DFT results

With GAM, we obtain for a (010)-oriented SiS₂ surface [Pna2₁] (slab thickness = 11.6 Å) a valence band maximum below the vacuum level of 6.77 eV.
Calculations on a (100)-oriented ordered Mg₀.₂Hg₀.₈Se surface [I4̄m2] (slab thickness = 4.3 Å) with BEEF-vdW yield a valence band maximum below the vacuum level of 5.69 eV.
With PBEsol, we obtain for a (001)-oriented Na₃NbSe₄ surface [I4̄3m] (slab thickness = 18.4 Å) a valence band maximum below the vacuum level of 5.67 eV.
Calculations on a (101)-oriented BaCaPb surface [P4/nmm] (slab thickness = 8.9 Å) with rev-vdW-DF2 yield a valence band maximum below the vacuum level of 3.63 eV.
With PBEsol, we obtain for a (112̄0)-oriented Ba₂AuP surface [R3m] (slab thickness = 9.1 Å) a valence band maximum below the vacuum level of 2.77 eV.
With PBEsol, we obtain for a (112̄0)-oriented ordered CaAuP₀.₅Sb₀.₅ surface [P3m1] (slab thickness = 4.4 Å) a valence band maximum below the vacuum level of 3.67 eV.
With r²SCAN+D3(BJ), we obtain for a (010)-oriented ordered Mg₀.₂Zn₀.₈Se₀.₈Te₀.₂ surface [Cm] (slab thickness = 8.2 Å) a valence band maximum below the vacuum level of 5.92 eV.
Calculations on a (110)-oriented Sc₂Zr₂O₇ surface [C2/m] (slab thickness = 5.3 Å) with mTASK yield a valence band maximum below the vacuum level of 6.70 eV.
With r²SCAN+rVV10, we obtain for a 2D sheet of NiO₂ a valence band maximum below the vacuum level of 8.77 eV.
With mTASK, we obtain for a (100)-oriented alpha-Na₂UO₄ surface (slab thickness = 14.2 Å) a valence band maximum below the vacuum level of 5.37 eV.
Calculations on a (010)-oriented ScBi₂AlO₆ surface [P2₁/c] (slab thickness = 11.2 Å) with r2SCAN yield a valence band maximum below the vacuum level of 5.65 eV.
When the (101) surface of TiO2 (I41/amd) is measured, the ionisation energy is 8.07 eV ((101) face, photoelectron spectroscopy). With HSE06, we obtain for a (101)-oriented anatase TiO₂ surface (slab thickness = 3.5 Å) a valence band maximum below the vacuum level of 8.89 eV.